Computed values

chalcopyrite copper gallium diselenide was studied in PET-MAD-S 1.6+D3(BJ) (machine-learned potential), where its average volume per atom equals 21.5 Å3/atom. In experiments on CuGaSe2 (I-42d), the volume is 21.76 Å³/atom (293 K, diffraction).
Within PET-MAD-S 1.6+D3(BJ) (machine-learned potential), ordered GaTe0.75S0.25 in P3m1, No. 156 is found to have an average volume per atom of 28.0 Å3/atom.
Within PET-OMAD-S+D3(BJ) (machine-learned potential), Sr2Ca2AsPBr2 in I4/mmm is found to have a modulus of rigidity (Hill average) of 28.31 GPa, an E_VRH of 71.01 GPa, a highest Γ-point phonon frequency of the simulation cell of 249.4 cm⁻¹, a ΔE_mix vs. P4/mmm SrCaAsBr and P4/mmm SrCaPBr of -0.178 meV atom⁻¹, a ν (Hill average) of 0.254 and a speed of sound (longitudinal, polycrystalline) of 4.588 km s⁻¹.
Within DFT (PBEsol), an ordered In0.5Al0.5P0.5Sb0.5(11-20) slab in P3m1, No. 156 (4.3 Å thick layer) is found to have a CBM depth below vacuum of 3.89 eV.
Within PET-OMAD-S (machine-learned potential), ordered SrTe0.75Se0.25 in Pm-3m, No. 221 is found to have a Θ_D (elastic) of 217.5 K.
Within DFT-LDA, Bi_Ti in 1T-titanium disulfide in P-3m1, No. 164 (1-in-9 doping, with +1% equibiaxial strain parallel to (0001)) is found to have a computed energy separation between the highest filled and lowest empty states of 0.000 eV.
A 2D slab of orthorhombic silicon diphosphide in Pbam, No. 55 (2-layer) was studied in PBE+D3(BJ), where its conduction-band effective mass equals 0.24 mₑ.
a Zn3BeS3Se(11-20) slab in R3m, No. 160 (9.4 Å thick layer) was studied in DFT-LDA, where its CBM depth below vacuum equals 3.49 eV.